DFT results

ordered Ga₀.₂₅Al₀.₇₅N (Pm), -2% biaxial strain in the (010) plane by r²SCAN -> calculated energy band gap 4.28 eV [lab value: Ga0.25Al0.75N (alloy, P63mc): band gap = 5.2 eV (film, doped, 295 K, photoluminescence)]
indium aluminum phosphide InAl₅P₆ (Pmm2) by HSE06@PBE -> calculated energy band gap 2.12 eV